First-principles data

[r²SCAN] Cu2 Mg1 S2 (P4₁2₁2): net magnetization = 0.00 μ_B/atom
[r²SCAN] gamma-Li₃BN₂: volume = 9.2 Å^3/atom [expt.: Li3BN2 (P42/mnm): volume = 9.45 Å³/atom (diffraction)]
[PBE] titanium on (110)-oriented GaP capped with 2 atomic layers of silicon: electron barrier height = 1.49 eV, log₁₀ of the areal density of midgap states = 13.77 per eV and cm², separation work = 2.60 J m⁻²
[the learned potential PET-OMATPES, at its own relaxed structure and not DFT's] CoPtGa2 (Fm-3m): equilibrium volume predicted by a machine-learned interatomic potential = 13.55 Å^3/atom, MLFF-predicted E_form after MLFF relaxation = -0.381 eV atom⁻¹, energy relative to competing phases from a machine-learning potential at its own optimized geometries = 95 meV/atom
[vdW-DF-cx] 1T-TiS₂: net magnetization = 0.00 μ_B/atom
[GGA-PBEsol] Cu1 Ga1 La2 Si1 (Cmcm): computed band gap = 0.00 eV
[r²SCAN] Ca1 Hf1 O5 Si1 (C2/c): net magnetization = 0.00 μ_B/atom
[r²SCAN] ilmenite-type MgSnO₃ (R3̄): mass density = 5.62 g/cc, signed distance to the hull of all other phases (positive above) = 9 meV/atom, E_coh = 5.01 eV atom⁻¹